Calculated properties

compound & symmetry & experiment & method & theoretical band gap E_g [eV] \\
\hline
alpha-PbO2-type SnO2 & Pbcn & SnO2 (Pbcn): band gap = 3.74 eV (film, optical transmission) & hybrid DFT (HSE06) & 3.02 \\